Calculated properties

Calculations on the InGaO3(0001) surface in R-3, no. 148 (film thickness 19.1 Å) with PBE+D3(BJ) yield a calculated smallest direct gap of 1.543 eV. In experiments on bulk InGaO3 (β-Ga2O3 type, C2/m), the band gap is 3.3 eV (approximate).
Calculations on a sheet of 2H-MoTe2 in P63/mmc (3 layers) with vdW-DF-cx yield a calculated smallest direct gap of 1.037 eV. Experimentally, bulk MoTe2 (P63/mmc) has a smallest direct gap of 1.06 eV (spectroscopic ellipsometry).
Calculations on the SnSi2Ge3(100) surface in I-4m2, no. 119 (d_slab = 8.1 Å, hydrogen termination) with HSE06@PBE yield a calculated smallest direct gap of 1.474 eV.
Calculations on La3SiI5 in P-1, no. 2 with PBEsol yield a calculated smallest direct gap of 0.370 eV.
With PBE, we obtain for the (110) surface of zinc selenide (ZnSe) (film thickness 10.0 Å) a calculated smallest direct gap of 1.900 eV. Experiment gives bulk ZnSe (F-43m) a band gap of 2.7 eV (bulk).
With rev-vdW-DF2, we obtain for SnGePI in Pmn21, no. 31 a calculated smallest direct gap of 1.013 eV.
Calculations on the MgCd4Se3Te2(11-20) surface in R3m, no. 160 (film thickness 8.8 Å) with WC yield a calculated smallest direct gap of 1.684 eV.
Calculations on the ordered Ga0.5Al0.5N(11-20) surface in P3m1, no. 156 (film thickness 9.4 Å) with PBE+D3(BJ) yield a calculated smallest direct gap of 2.409 eV.